cubic K2Sn2O3, biaxial ε∥ = +1.6%, (111) plane; WC; volume per atom 20.8 Å3/atom; vs experiment: unstrained K2Sn2O3 (R-3m): volume = 21.28 Å³/atom (diffraction)
Nb2TiVO8 (Cm), biaxial ε∥ = -0.8%, (001) plane; DFT (PBEsol); volume per atom 12.4 Å3/atom
MnPO4 (Cmcm), biaxial ε∥ = +2%, (001) plane; SevenNet-0 (machine-learned potential); volume per atom 11.6 Å3/atom
Al3PAs2 (Imm2); GFN1-xTB (tight binding); volume per atom 21.5 Å3/atom
ordered Sr0.5Ca0.5Al2Si2 (P2/m), biaxial ε∥ = -1%, (001) plane; RPBE; volume per atom 22.1 Å3/atom
MgTiO3 (P4mm); DFT (PBEsol); volume per atom 12.2 Å3/atom; vs experiment: MgTiO3 (R-3): volume = 10.25 Å³/atom (diffraction)
tetragonal HfO2; DFT (PBEsol); volume per atom 10.8 Å3/atom; vs experiment: HfO2 (P21/c): volume = 11.53 Å³/atom (diffraction)
PbSnSTe (Pmm2), +0.5% biaxial strain in the (001) plane; SevenNet-l3i5 (machine-learned potential); volume per atom 31.9 Å3/atom
C14 Laves phase TiFe2 (P63/mmc), uniaxial strain ε = +2% along [11-20]; EAM (force field); volume per atom 13.4 Å3/atom; vs experiment: unstrained TiFe2 (P63/mmc): volume = 12.89 Å³/atom (diffraction)
NbPtSSe3 (P3m1); PBEsol+D3(BJ)-ATM; volume per atom 19.2 Å3/atom
Mg2ZnO3 (C2/m), biaxial ε∥ = -2%, (001) plane; SevenNet-0 (machine-learned potential); volume per atom 9.6 Å3/atom
Al5InN6 (P-3m1); DFT-LDA; volume per atom 8.8 Å3/atom